First-principles data

orthorhombic BaPbAl4Se4Te4 (space group C222)
functional: HSE
calculated minimum direct energy gap: 2.792 eV

Sc2VAsO8 (space group Amm2), +0.75% biaxial strain in the (001) plane
functional: GW (G₀W₀@PBEsol)
calculated minimum direct energy gap: 5.696 eV
median energy of optical transitions: 10.19 eV

monoclinic Mg2Sn3O8 (space group C2/m), in the Mg2Ru3O8 lattice
functional: HSE
calculated minimum direct energy gap: 4.962 eV

triclinic C17H10N5O8S4 (space group P-1)
functional: rVV10
calculated minimum direct energy gap: 0.785 eV

rhombohedral Na4BaAs2 (space group R-3m)
functional: PBEsol+D3
calculated minimum direct energy gap: 0.533 eV

CdGeP2 chalcopyrite
functional: HSE
calculated minimum direct energy gap: 1.722 eV
expt.: band gap = 1.72 eV (chalcopyrite, 300 K, direct, undoped)

tetragonal Cd5OTe4 (space group I-4m2), under 1.5 GPa pressure
functional: r²SCAN
calculated minimum direct energy gap: 0.986 eV

orthorhombic S (space group Cmcm), under 1.5 GPa pressure
functional: HSEsol
calculated minimum direct energy gap: 1.718 eV

trigonal Cs2Li4UO6 (space group P-3m1)
functional: MN12-SX
calculated minimum direct energy gap: 4.570 eV

rhombohedral Cs2Rb2HgSb2 (space group R-3m)
functional: GGA-PBEsol
calculated minimum direct energy gap: 0.945 eV

rhombohedral Ba2AuP (space group R3m)
functional: HSE
calculated minimum direct energy gap: 1.457 eV
VRH shear modulus G: 12.79 GPa
VRH Young's modulus: 32.66 GPa
c11: 44.38 GPa
c12: 18.15 GPa
c13: 13.89 GPa

Li3TaO4 (space group Pmn21), at 2.5 GPa
functional: DD-r²SCANH
calculated minimum direct energy gap: 7.101 eV
expt.: Li3TaO4 (alloy, Fm-3m) at ambient pressure: smallest direct gap = 4.95 eV (diffuse reflectance)